Calculated properties

Within mBEEF, RhAl2Cu2 intermetallic in P4/m (remark: doubtful: it relaxed to a cell whose proportions differ from the given one's by over 8%) is found to have an atomic volume of 12.6 A^3/atom.
CrFe4Rh intermetallic in F-43m (under biaxial strain of +1.5% in the (001) plane) was studied in LDA (remark: doubtful), where its atomic volume equals 11.2 A^3/atom.
cobalt palladium nitride (CoPdN3) in R3c was studied in r²SCAN, where its atomic volume equals 9.6 A^3/atom.
Within GGA-PBEsol, barium iridium oxide (Ba4IrO6) in R-3c is found to have an atomic volume of 16.9 A^3/atom.
Ba6ZnAu intermetallic in I4/mmm was studied in GGA-PBEsol, where its atomic volume equals 43.8 A^3/atom.
As measured, TlBr (Pm-3m) has a volume of 31.52 Å³/atom (diffraction). Within HSE, cubic TlBr in Pm-3m is found to have an atomic volume of 32.8 A^3/atom.
Sr3Au2Sn3Pb in P1 (Cm order with 33% unlike pairs) was studied in GGA-PBEsol, where its atomic volume equals 28.3 A^3/atom.
Experiment gives TaS2 (Fmm2) a volume of 35.06 Å³/atom (diffraction). tantalum sulfide (TaS2) in Pa-3 was studied in rev-vdW-DF2, where its atomic volume equals 18.5 A^3/atom.
Experimentally, PbVO3 (P4mm) has a volume of 13.53 Å³/atom (300 K, diffraction). lead vanadium oxide (PbVO3) in P21/m was studied in r²SCAN, where its atomic volume equals 14.8 A^3/atom.
Nb8Ni3Pd in C2/m was studied in HSE, where its atomic volume equals 15.6 A^3/atom.
VCo7 intermetallic in P-6m2 was studied in r2SCAN+rVV10 (remark: doubtful), where its atomic volume equals 10.7 A^3/atom.
Within GGA-PBEsol, GaTlF6 in R-3 is found to have an atomic volume of 13.5 A^3/atom.
Within GGA-PBEsol, MgSnBi2 intermetallic in I-42d (at 1.5 GPa) is found to have an atomic volume of 35.8 A^3/atom.
ordered Zr3Ge0.5Si0.5 in P-6m2 was studied in GGA-PBEsol, where its atomic volume equals 19.4 A^3/atom.
Mn3FeCo2Ni6 in Pmm2 (-1% biaxial strain in the (001) plane) was studied in r²SCAN (remark: doubtful: it relaxed to a cell whose proportions differ from the given one's by over 8%), where its atomic volume equals 11.4 A^3/atom.
Within GGA-PBEsol, Zr4MoIr3 intermetallic in I4/mmm is found to have an atomic volume of 17.4 A^3/atom.
Experiment gives PbTe (Fm-3m) a volume of 33.60 Å³/atom (diffraction). lead telluride (PbTe) in P63/mmc was studied in MACE-MPA-0 (machine-learned potential), where its atomic volume equals 44.5 A^3/atom.
Mg3Cd2BeSe6 in P3m1 was studied in GGA-PBEsol, where its atomic volume equals 25.3 A^3/atom.
Within GGA-PBEsol, Pd2Al intermetallic in C2/m is found to have an atomic volume of 14.2 A^3/atom.
yttrium indium oxide (Y4In2O) in P21/m (under biaxial strain of -2% in the (001) plane) was studied in MACE-MPA-0 (machine-learned potential), where its atomic volume equals 25.7 A^3/atom.
Ce2PtRh5B2 in I4/mmm was studied in GGA-PBEsol, where its atomic volume equals 14.9 A^3/atom.
terbium zirconium arsenide (Tb3ZrAs4) in Cmmm was studied in GGA-PBEsol, where its atomic volume equals 22.5 A^3/atom.
Within GGA-PBEsol, Zn4Pb3S3Te4 in R3m is found to have an atomic volume of 29.5 A^3/atom.
lanthanum iridium germanide (La4Ir3Ge) in Pmm2 was studied in MACE-MPA-0 (machine-learned potential), where its atomic volume equals 24.8 A^3/atom.
palladium selenide (Pd6Se) in R-3m (-2% axial strain in the [1-100] direction) was studied in PET-OMat-S (machine-learned potential), where its atomic volume equals 15.6 A^3/atom.
Within GGA-PBEsol, ZnHg5Se5Te in P3 (under biaxial strain of +2% in the (0001) plane) is found to have an atomic volume of 29.3 A^3/atom.
HfScNO2 in I212121 (under biaxial strain of +1% in the (001) plane) was studied in r²SCAN, where its atomic volume equals 12.3 A^3/atom.
In experiments on C34H20F4O2 (P-1) at ambient pressure, the volume is 10.09 Å³/atom (93 K, diffraction). Within rVV10, C34H20F4O2 in P-1 (at 3 GPa) is found to have an atomic volume of 8.6 A^3/atom.
Within r²SCAN, strontium iridium indium oxide (Sr2IrInO6) in C2/m (under biaxial strain of +1.5% in the (001) plane) is found to have an atomic volume of 13.4 A^3/atom.
In the lab, MnNi (Pm-3m) shows a volume of 13.23 Å³/atom (diffraction). β-MnNi was studied in LDA, where its atomic volume equals 11.3 A^3/atom.
Within CHGNet 0.3.0 (machine-learned potential), Nb3W3Ga2 intermetallic in R32 (under biaxial strain of +0.5% in the (11-20) plane) is found to have an atomic volume of 16.8 A^3/atom.
Within PBEsol+D3(BJ), ordered Cd0.5Hg0.5S0.5Se0.5 in P3m1 (under biaxial strain of -0.8% in the (0001) plane) is found to have an atomic volume of 26.3 A^3/atom.